DFT results

[PET-OMat-S (machine-learned potential)] B1 NY: volume = 14.7 Å³/atom; vs measured: volume 14.65 Å³/atom (diffraction)
[PET-MAD-S 1.6 (machine-learned potential)] Li₂O₅Si₂ in No. 37: volume = 11.2 Å³/atom; vs measured: volume 11.23 Å³/atom (293 K, diffraction)
[PBE] N₅Nb₂Ru₂Zr in No. 44: volume = 10.6 Å³/atom
[r²SCAN+D3(BJ)] Cl₃P in No. 173 (remark: doubtful): volume = 28.9 Å³/atom
[PBEsol] ordered CdS₀.₅Se₀.₅ in No. 156: volume = 26.3 Å³/atom
[PBE] Sr2CoAg in Pnma: volume = 29.4 Å³/atom
[SevenNet-0 (machine-learned potential)] Pb2BiTaO6 in P4/mmm: volume = 15.7 Å³/atom
[PBE+D3] InAlAsSb in Pm: volume = 29.3 Å³/atom
[r2SCAN] TaNb2AsO10 in Pm, -2% uniaxial strain along [010]: volume = 13.2 Å³/atom
[MACE-MPA-0 (machine-learned potential)] HfSnS4 in P-4m2: volume = 22.1 Å³/atom
[PET-OMat-S (machine-learned potential)] BCo₂ in No. 140, biaxially strained by +3% in the (001) plane: volume = 8.9 Å³/atom; vs measured: unstrained BCo2 (I4/mcm): volume 8.85 Å³/atom (diffraction)
[PBE] ordered Ta₀.₂₅Nb₀.₇₅N in No. 12: volume = 10.8 Å³/atom
[MACE-MPA-0 (machine-learned potential)] CoNiSi₂Ti₂ in No. 38, biaxially strained by +3% in the (010) plane: volume = 13.4 Å³/atom
[LDA] Ni in Fm-3m, started as fcc: volume = 10.1 Å³/atom; vs measured: volume 10.94 Å³/atom (diffraction)
[PET-OMat-S+D3(BJ) (machine-learned potential)] AlInN₃Y in No. 12: volume = 11.7 Å³/atom
[r2SCAN] ordered Ge₀.₇₅Si₁.₂₅C in No. 6, biaxially strained by +0.8% in the (100) plane: volume = 13.7 Å³/atom
[PET-OMat-S (machine-learned potential)] GePtRuSi in No. 6: volume = 15.1 Å³/atom
[MACE-MPA-0 (machine-learned potential)] rock-salt SrTe in Fm-3m: volume = 37.9 Å³/atom
[PET-OMAD-S (machine-learned potential)] Ag₂Mg₃P₂S in No. 123: volume = 17.6 Å³/atom
[PBEsol] LiS₂Sc in No. 166: volume = 17.3 Å³/atom
[PBE+D3(BJ)] ordered InP₀.₂As₀.₈ in No. 82, ε_[100] = -2%, uniaxial: volume = 27.8 Å³/atom
[PBEsol] Co₃Mg₂O₅ in No. 44: volume = 11.3 Å³/atom
[PET-OMAD-S (machine-learned potential)] ordered W₀.₃₇₅Mo₀.₆₂₅N in No. 12 (remark: doubtful: the cells may differ in a second way, such as a distortion that only some of them made, so their differences needn't come from the stated change): volume = 9.9 Å³/atom
[PET-OMAD-S (machine-learned potential)] InAl2As2Sb in Imm2, -0.8% uniaxial strain along [010]: volume = 26.3 Å³/atom